Computed values

crystal	space group	system	functional	remark	ionization potential [eV]	observed
beta-gallium(II) sulfide	P6₃/mmc	2D slab, 4 ML	DFT (LDA)	-	5.86	GaS (P63/mmc): ionisation energy 6.5 eV (ultraviolet photoemission in ultrahigh vacuum)
Sn2SSe3	Pc	sheet, 2 layers	r²SCAN+D3(BJ)	doubtful	6.33	-
Sn₄TeS₃Se₄	P3m1	2D slab, 2 ML	HSE06@PBE	-	6.33	-
LiCl (lithium chloride)	-	(110) slab, thickness: approx. 7 Å	PW91	-	6.83	-
Sc₂Ge₂Se₅	P-3m1	2D slab, 2 ML	DFT (LDA)	-	6.08	-
(11-20) SnSi₅ surface	P3m1	H-terminated 8.0 Å slab	DFT-PBEsol	-	4.68	-
CdPSe₃	R-3	2D slab, 2 ML	PBEsol+D3	-	5.57	-
(10-10) β-copper(I) chloride surface	-	6.6 Å thick film	DFT-PBEsol	doubtful: the cells may differ in a second way, such as a distortion that only some of them made, so their differences needn't come from the stated change	5.24	-
(10-10) Pb₆SeTe₅ surface	P-3m1	7.8 Å thick film	HSE06@PBE	-	5.08	-
ZrTiO₄ (zirconium titanate)	I-4m2	(100) facet, 3.9 Å thick film	DFT-PBE	-	7.18	-
(11-20) Al₄P₂AsSb surface	R3m	10.0 Å thick film	r²SCAN+rVV10	-	5.20	-
(001) GeSiO₄ surface	P-42₁m	5.6 Å thick film	DFT-r2SCAN	-	8.45	-
(100) SnGeO₄ surface	I-4m2	7.8 Å thick film	RPBE	-	6.52	-
InSbSe₃	R3m	2D slab, 2 ML	r²SCAN+D3(BJ)	doubtful	6.03	-
In₂SeS	Cm	2D slab, 3 ML	PBE+D3(BJ)	-	5.58	-
3R-WS2	R3m	sheet, 2 layers	DFT (LDA)	doubtful	5.43	WS2 (R3m): ionisation energy 5.74 eV (film, 1 layer)